{"formula": "ZrTi2Nb2In", "sg": "P4mm", "xc": "r²SCAN", "enthalpy of formation [eV atom⁻¹]": -0.07}
{"formula": "Zr(SeO3)2(0001) surface", "sg": "R-3", "xc": "r2SCAN+rVV10", "specific surface energy [J/m^2]": 0.12}
{"formula": "Ca3N2", "sg": "C2/m", "xc": "r²SCAN", "bulk elastic modulus [GPa]": 75}
{"formula": "Ti3Ni2Ga", "sg": "Fd-3m", "xc": "r²SCAN", "cell volume per atom [Å3/atom]": 14.2}
{"formula": "BaBi2", "sg": "Cmcm", "xc": "a learned potential", "MLIP-relaxed energy of the most stable alternative polymorph from a structure search relative to the MLIP-relaxed crystal [meV per atom]": -18}
{"formula": "Sc2Zr2GeO6(BO3)2", "sg": "C2", "xc": "r²SCAN", "ρ_calc [g/cm^3]": 4.56, "energy relative to competing phases [meV per atom]": 84, "cohesive energy [eV atom⁻¹]": 6.79}
{"formula": "TlTaO3", "sg": "P2_1/c", "xc": "r²SCAN", "enthalpy of formation [eV atom⁻¹]": -2.47}
{"formula": "K2HgZn2GeTe6(110) surface", "sg": "C2/c", "xc": "r²SCAN", "specific surface energy [J/m^2]": 0.23}
{"formula": "BaAgSb", "sg": "P63/mmc", "xc": "r²SCAN", "shear modulus μ [GPa]": 29, "elastic modulus (E) [GPa]": 70}
{"formula": "Ca2SnO4(111) surface", "sg": "Pbam", "xc": "r²SCAN", "valence band maximum below the vacuum level [eV]": 5.02}
{"formula": "Ca6Pb2ON", "sg": "Fm-3m", "case": "(111) surface", "xc": "r²SCAN", "specific surface energy [J/m^2]": 0.99}
{"formula": "ThNiSn", "sg": "P6_3mc", "xc": "r²SCAN", "enthalpy of formation [eV atom⁻¹]": -0.70}
{"formula": "Sn3AsTe2", "sg": "P-3m1", "xc": "GGA-PBEsol", "cell volume per atom [Å3/atom]": 28.0}
{"formula": "MnGe4Te2", "sg": "P-3m1", "xc": "r2SCAN+rVV10", "enthalpy of formation [eV atom⁻¹]": -0.13}
{"formula": "WB2", "sg": "Pmmn", "case": "(010) surface", "xc": "r²SCAN", "specific surface energy [J/m^2]": 3.36}
{"formula": "La3BeTiS7", "sg": "P6_3", "xc": "r2SCAN+U, with HSE06's ε∞", "maximum zone-center phonon frequency with LO-TO splitting [cm⁻¹]": 556}
{"formula": "RbCu2NbTe4", "sg": "Ama2", "xc": "r2SCAN+rVV10", "cell volume per atom [Å3/atom]": 30.8}
{"formula": "PbZn2Pt2O8", "sg": "Pnnm", "xc": "r²SCAN", "bulk elastic modulus [GPa]": 167}
{"formula": "BeCo2O4", "sg": "P6_3mc", "xc": "HSE", "largest principal value of the lattice thermal conductivity tensor at 300 K (HSE06, phonon BTE) [W/mK]": 58.27}
{"formula": "In2Te5(I)", "xc": "r2SCAN+rVV10", "calculated minimum vertical gap between the valence and conduction bands [eV]": 1.27}
{"formula": "w-BAs", "xc": "r²SCAN", "enthalpy of formation [eV atom⁻¹]": -0.09}
{"formula": "CsSnBi(001) surface", "sg": "Pnma", "xc": "r²SCAN", "valence band maximum below the vacuum level [eV]": 3.54}
{"formula": "Ca2LaNdO4", "sg": "Imma", "xc": "r2SCAN, from the optical spectrum", "ħω_p (Drude) [eV]": 3.69}
{"formula": "hexagonal La2O3", "xc": "r²SCAN", "bulk elastic modulus [GPa]": 122, "expt.": "bulk modulus 113 GPa (A-type hexagonal)"}
{"formula": "TeO2", "sg": "Ima2", "xc": "HSE", "calculated minimum vertical gap between the valence and conduction bands [eV]": 4.12, "calculated E_gap with SO coupling [eV]": 3.87, "ρ_calc [g/cm^3]": 5.09, "energy relative to competing phases [meV per atom]": 42, "expt.": "TeO2 (alpha-TeO2 (paratellurite), P41212): smallest direct gap 3.79 eV (powder, diffuse reflectance spectroscopy); TeO2 (amorphous): optical gap 3.37 eV; TeO2 (paratellurite, P41212): density 6 g/cm³ (293 K)"}
{"formula": "ordered In0.75Ga0.25S", "sg": "P2_1/m", "xc": "r2SCAN+rVV10", "maximum acousto-optic figure of merit M2 for longitudinal waves [10⁻¹⁵ s³/kg]": 271.39, "highest value of the Brillouin figure n⁷p²/(ρv) [10⁻⁹ m² s/kg]": 4042, "orientation-averaged dn/dp [10⁻³ per GPa]": 78.12, "maximum stress-optic constant C [per TPa]": 27.53}
{"formula": "TiCu5AgBe3", "sg": "P4mm", "xc": "r²SCAN", "bulk elastic modulus [GPa]": 141}
{"formula": "Sr2La3Nb3O14", "sg": "C2", "xc": "r²SCAN", "cell volume per atom [Å3/atom]": 14.6}
{"formula": "Ba8Pt3Cu(0001) surface", "sg": "R-3m", "xc": "r2SCAN+rVV10", "specific surface energy [J/m^2]": 0.26}
{"formula": "LiY2AlB8", "sg": "Amm2", "case": "spin-orbit: if heavy", "xc": "r²SCAN", "r2SCAN electron-phonon resistivity at 300 K in the lowest-resistivity direction, including any SOC correction [micro-ohm cm]": 4.99, "resistivity anisotropy ρ_max/ρ_min (r2SCAN, with any spin-orbit correction)": 5.75, "Ziman resistivity ρe-ph at T = 77 K (r²SCAN plus SOC correction, if any) [micro-ohm cm]": 0.42, "temperature coefficient of the phonon-limited resistivity at 300 K [% per K]": 0.573, "τ_Drude (300 K, r2SCAN, SOC-corrected where applicable) [fs]": 22.7, "unscreened free-carrier plasma energy (r2SCAN meta-GGA, any SOC correction included) [eV]": 4.54}
{"formula": "Ti2GaO", "sg": "P6_3/mmc", "xc": "r²SCAN", "remark": "the magnetic order is undecided", "net magnetic moment μ [μB/atom]": 0.00}
{"formula": "Re8CuAl5", "sg": "P4mm", "xc": "r²SCAN", "ρ_calc [g/cm^3]": 14.32, "energy relative to competing phases [meV per atom]": 32, "cohesive energy [eV atom⁻¹]": 6.14, "DOS at the Fermi level [per eV per atom]": 0.34}